Crystal	Symmetry	Case	Functional	Remark	Result	experiment
rhombohedral Cu$_{5}$Nb	R$\bar{3}$c	-	DFT-r2SCAN	-	DOS within ~0.4 eV of E$_{F}$ 0.540 states/eV per atom	-
hexagonal niobium diboride	-	-	DFT-PBEsol	-	volume 9.1 Å³/atom	-
Pd3Ag3Sn2	Pmm2	-	rSCAN	-	volume 17.2 Å³/atom	-
monoclinic ordered W$_{0.25}$Mo$_{0.75}$O$_{3}$	Pm	-	DFT (LDA)	doubtful: it includes the strain energy of another functional's geometry	formation enthalpy -2.25 eV atom⁻¹	-
trigonal ordered GaSe$_{0.75}$S$_{0.25}$	P3m1	-1.2% isotropic strain within the (0001) plane	GW (G0W0 from PBE)	-	calculated E$_{g}$^dir 2.116 eV	-
tetragonal Co$_{6}$TiW	P4/mmm	-	DFT (LDA)	-	DOS within ~0.2 eV of E$_{F}$ 1.028 states/eV per atom	-
rutile GeO2	P42/mnm	-	rigid-ion Morse (force field)	-	softest optical mode frequency at q = 0 (negative if unstable) 217.8 1/cm	-
monoclinic GaN$_{3}$Sc$_{2}$	C2/m	-	DFT-PBE	-	formation enthalpy -1.22 eV atom⁻¹	-
monoclinic AsGa$_{4}$PSb$_{2}$	Pm	-2.4% strain applied along the [100] axis	DFT-r2SCAN	-	calculated bandgap 0.68 eV	-
γ-magnesium silver antimonide	-	-	DFT-PBE	-	DOS within ~0.2 eV of E$_{F}$ 0.163 states/eV per atom; Fermi-surface average of v$_{F}$ 7.206 10⁵ m/s	-
WC-type NbN	P-6m2	-1.5% biaxial strain in the (0001) plane	DFT-PBEsol	-	volume 10.4 Å³/atom	unstrained NbN (P-6m2): volume = 10.44 Å³/atom (diffraction)
GaAlNAs	P3m1	on the lattice of GaAlNP	DFT-PBE	-	average nearest-neighbor distance 2.037 Å; average nearest-neighbor distance at the 4-coordinate As site 2.343 Å	-
orthorhombic ordered Ge$_{0.5}$Si$_{0.5}$O$_{2}$	Cmmm	+1% strain applied along the [010] axis	rigid-ion Morse (force field)	-	volume 8.9 Å³/atom	-
trigonal MoS$_{2}$Se$_{6}$W$_{3}$	P3m1	-3% strain along [1$\bar{1}$00], no Poisson relaxation	HSE06@PBE	-	calculated bandgap 1.07 eV	-
trigonal CCrTaW	P$\bar{3}$m1	P$\bar{3}$m1-ordered, unlike-pair fraction 0%	MACE-MPA-0 (machine-learned potential)	-	volume 13.4 Å³/atom	-
tetragonal zirconium silicate	I4$_{1}$/amd	+3% isotropic strain within the (100) plane	HSE06@PBE	-	calculated bandgap 6.51 eV	unstrained ZrSiO4 (I41/amd): band gap = 7.1 eV (estimate from synchrotron-excited luminescence spectra)
monoclinic RhRu	C2	at 8 GPa	DFT-r2SCAN	-	volume 13.3 Å³/atom	-
trigonal MgPbSSe	P3m1	-	DFT (LDA)	-	formation enthalpy -0.82 eV atom⁻¹	-
triclinic Hf$_{4}$O$_{7}$S	P1	+2% strain along [010], no Poisson relaxation	HSE06@PBE	-	calculated bandgap 4.74 eV	-
YIn2GaO6	R3	-	DFT-r2SCAN	-	calculated E$_{g}$^dir 3.018 eV	-
tetragonal strontium peroxide	I4/mmm	-	SevenNet-0 (machine-learned potential)	-	volume 14.5 Å³/atom	volume = 13.76 Å³/atom (diffraction)
trigonal ordered CuS$_{0.5}$Se$_{0.5}$	P3m1	+1.5% strain applied along the [0001] axis	DFT-PBE	-	volume 18.9 Å³/atom	-
Fe2Co3Ni3	Pmmm	+2.4% uniaxial strain along [100]	DFT-PBE	-	longest Fe–neighbour distance in the first coordination sphere 2.531 Å; mean ε$_{trans}$ -0.877 %	-
monoclinic ordered Si$_{2.5}$Ge$_{0.5}$P$_{4}$	Cc	-	DFT-PBE	-	ρ 2.619 g cm⁻³; average nearest-neighbor distance 2.260 Å; lattice parameter a 9.739 Å; unit cell dimension b 16.93 Å; lattice parameter c 7.092 Å; β (conventional cell) 90.59 degrees	-